Simulation summary

When α-Ga2O3 (R-3c) is calculated with r2SCAN, the V/N is 9.6 Å³ per atom. Experiment gives Ga2O3 (C2/m) a volume of 10.44 Å³/atom (273 K, diffraction). When orthorhombic Si4TaTi2Zr (No. 47) (at 2 GPa) is calculated with PBEsol, the density of states N(E) averaged over approximately EF ± 0.2 eV is 0.523 states/eV per atom. We ran PBE on monoclinic Ge2O6Sn (No. 5) (+2.4% biaxial strain in the (001) plane, other dimensions held) and found that its E_strain is 2.471 meV/atom and its average in-plane stress (tensile positive) is 1.360 GPa. We ran PBE on B1 zirconium(IV) carbide and found that its elastic tensor component C44 is 152.0 GPa, its ν (Hill average) is 0.207, its polycrystalline longitudinal sound velocity is 8.176 km/s, its transverse sound velocity vt of the polycrystalline aggregate is 4.968 km/s and its ΘD (elastic) is 694.2 K. In experiments on it, the C44 is 160 GPa (roughly, at room temperature, from phonon dispersion curves), the Poisson's ratio is 0.19 (cubic), the longitudinal speed of sound is 8.24 km/s (298 K) and the Debye temperature is 587 K (diffraction). When SiCO4 (P21) is calculated with SevenNet-0 (machine-learned potential), the G_VRH is 42.84 GPa, the VRH Young's modulus is 101.6 GPa, the ν (Hill average) is 0.185, the polycrystalline longitudinal sound velocity is 6.535 km/s, the transverse sound velocity vt of the polycrystalline aggregate is 4.061 km/s and the ΘD (elastic) is 597.6 K. When rhombohedral nickel monoaluminide (No. 166) (+0.8% biaxial strain in the (0001) plane) is calculated with PBE, the V/N is 12.8 Å³ per atom. In the lab, unstrained NiAl (Pm-3m) shows a volume of 11.96 Å³/atom (diffraction). When tetragonal HfO10Zr4 (No. 87) (+1.5% biaxial strain in the (100) plane) is calculated with HSE06, the calculated band gap is 4.76 eV. We ran PBE on tetragonal PbSe5Zn4 (No. 139) (at 3 GPa) and found that its unit-cell parameter a is 3.938 Å, its unit-cell edge length c is 26.87 Å, its density is 6.882 g/cm^3, its mean NN distance is 2.602 Å, its minimum distance from Pb to its nearest neighbors is 2.785 Å and its largest Pb–ligand distance in the first coordination shell is 2.906 Å. When Ti2CSi (R-3m) (+0.75% biaxial strain in the (10-10) plane) is calculated with MACE-MPA-0 (machine-learned potential), the E_strain is 1.142 meV/atom and the average in-plane stress (tensile positive) is 1.852 GPa. We ran r2SCAN+rVV10 on hexagonal CrS4V (No. 187) and found that its magnetic moment per atom is 0.15 Bohr magnetons per atom. When monoclinic Sb2Sc2SeTe5 (No. 6) is calculated with PBE, the formation energy per atom is -0.73 eV/atom. We ran PET-OMat-S (machine-learned potential) on rhombohedral As2In5Sb3 (No. 160) and found that its elastic tensor component C44 is 15.85 GPa, its ν (Hill average) is 0.299, its empirically predicted hardness HV is 2.798 GPa, its polycrystalline longitudinal sound velocity is 3.470 km/s, its transverse sound velocity vt of the polycrystalline aggregate is 1.859 km/s and its ΘD (elastic) is 191.3 K. We ran MACE-MPA-0 (machine-learned potential) on tetragonal Ba3O6Y2 (No. 139) and found that its V/N is 19.4 Å³ per atom. When tetragonal BaO6SrZr2 (No. 121) is calculated with vdW-DF-cx (remark: doubtful), the direction-averaged hole mass mh (harmonic mean) is 2.761 m₀. When a sheet of AgBiPCl (+1% biaxial strain in its plane) is calculated with r2SCAN, the E_strain is 0.839 meV/atom and the mean in-plane 2D stress (positive = tensile) is 0.527 N/m. We ran PBEsol on hexagonal GeO4Si (No. 173) (+1.5% uniaxial strain along [0001]) and found that its V/N is 16.6 Å³ per atom. When rhombohedral AlLuO6Sc2 (No. 146) is calculated with LDA, the density is 5.978 g/cm^3, the mean NN distance is 1.965 Å, the unit-cell parameter a is 5.219 Å, the unit-cell edge length c is 13.70 Å and the mean Lu-site bond distance (CN = 6) is 2.222 Å. We ran MS2 on hexagonal PbSi (No. 186) (at 2 GPa) and found that its density of states N(E) averaged over approximately EF ± 0.2 eV is 0.031 states/eV per atom. When orthorhombic BiNbO6Pb2 (No. 38) is calculated with PBE, the calculated band gap is 1.96 eV. We ran rVV10 on cubic AgInLi2 (No. 225) and found that its elastic tensor component C44 is 33.53 GPa and its ν (Hill average) is 0.300. When triclinic Al2As3Ga4P3 (No. 1) (-3% uniaxial strain along [010]) is calculated with HSEsol, the calculated band gap is 1.63 eV. When monoclinic Ir3O8Ru (No. 12) is calculated with LDA, the calculated band gap is 0.00 eV. When B1 lanthanum monophosphide is calculated with MACE-MPA-0 (machine-learned potential), the V/N is 27.8 Å³ per atom. In experiments on LaP (Fm-3m), the volume is 27.34 Å³/atom (diffraction). We ran SevenNet-l3i5 (machine-learned potential) on orthorhombic Hf3O8Zr (No. 38) and found that its relative energy E_rel (reference: Pmm2 ordering) is -0.012 meV/atom. When rhombohedral Hf2O10Zr3 (No. 166) is calculated with PBE, the formation energy per atom is -3.42 eV/atom. When titanium(IV) oxide (anatase) is calculated with PBEsol, the calculated minimum direct band gap is 2.385 eV. As measured, it has a smallest direct gap of 3.5 eV (anatase). When AgAl (R-3m) (started as CuPt type) is calculated with LDA (remark: doubtful: it includes the strain energy of another functional's geometry), the energy per atom referenced to the Cmmm structure is -62.93 meV/atom. We ran PBE+D3(BJ) on trigonal titanium(IV) selenide (No. 164) (on the lattice of HfSe2) and found that its B0 is 14 GPa. When rock-salt yttrium monotelluride is calculated with r2SCAN, the V/N is 29.3 Å³ per atom. In experiments on it, the volume is 28.57 Å³/atom (diffraction). We ran optB88-vdW on γ-Si3N4 (Fd-3m) (at 1.5 GPa) (remark: doubtful: it includes the strain energy of another functional's geometry) and found that its ΔH relative to P31c is 122.0 meV/atom. When Ni5CuAl6 (Cmmm) (+3.6% shear strain between [001] and [100]) is calculated with r2SCAN, the calculated band gap is 0.00 eV. When orthorhombic yttrium monoaluminate (No. 74) (+1.5% uniaxial strain along [001], other dimensions held) is calculated with AM05, the direction-averaged hole mass mh (harmonic mean) is 0.967 m₀.